Simulation summary

When Ag2S (Pn-3m) is calculated with PW91, the calculated smallest direct gap is 1.526 eV. In experiments on Ag2S (P21/c), the band gap is 0.92 eV (powder, diffuse reflectance spectroscopy).
When Ca2In2O5 (C2/c, monoclinic) is calculated with DFT-PBEsol, the longitudinal speed of sound in a polycrystal is 5.799 km/s, the transverse speed of sound in a polycrystal is 3.023 km/s and the elastic Debye temperature is 422.3 K.
When SrMgF4 (Cmc21) (-1% biaxial strain in the (001) plane) is calculated with DFT-PBE (remark: doubtful), the hole mass (harmonic mean over directions) is 7.135 m_e.
When WSbBr (P-6m2) is calculated with DFT-r2SCAN, the density of states within about 0.2 eV of the Fermi level is 0.663 states/eV per atom.
We ran WC on WMoTe4 (P-6m2, hexagonal) (remark: doubtful) and found that its hole mass (harmonic mean over directions) is 1.385 m_e.
When MoRu (P-6m2, hexagonal) is calculated with vdW-DF-cx, the density of states within about 0.2 eV of the Fermi level is 0.904 states/eV per atom, the mean Fermi velocity is 5.085 10⁵ m/s and the energy relative to the P-3m1 structure is -57.93 meV/atom.
When BaGaBO3Cl2 (P63/m, hexagonal) is calculated with DFT-PBEsol, the volume is 16.4 Å³ per atom.
We ran MEAM (force field) on MnFeNi2 (Imm2, orthorhombic) (+0.5% (001) biaxial strain) and found that its energy relative to the unstrained cell is 0.367 meV/atom and its mean in-plane stress, positive in tension is 1.019 GPa.
When W2ZnAl (P4/mmm) is calculated with SevenNet-l3i5 (machine-learned potential), the formation energy is 0.16 eV per atom.
We ran DFT (LDA) on InBN2 (C2/m) and found that its calculated smallest direct gap is 0.230 eV.
When ZrSe2 (P-3m1, trigonal) is calculated with GFN1-xTB (tight binding) (remark: doubtful: it relaxed to a cell whose proportions differ from the given one's by over 8%), the lowest optical phonon at the zone centre (negative if imaginary) is 127.0 cm⁻¹.
We ran MACE-MPA-0 (machine-learned potential) on Bi3TiAl2O9 (P4/mmm) (at 4 GPa) and found that its volume is 11.2 Å³ per atom.
When Cu3Au-type Pt3Mn is calculated with DFT-PBEsol, the net magnetic moment is 1.04 μB per atom. Experimentally, it has a net moment of 1.01 μB/atom (give or take 0.08, on a bulk sample).
We ran DFT-PBE on Sr4AlVO8 (C2/m) (remark: doubtful) and found that its hole mass (harmonic mean over directions) is 3.132 m_e.
When an ultrathin sheet of GeBi2Te4 is calculated with DFT-PBEsol, the electron affinity is 4.25 eV.
When an ultrathin sheet of Ta2Nb2SSe7 is calculated with DFT-PBEsol (remark: doubtful), the work function is 4.87 eV.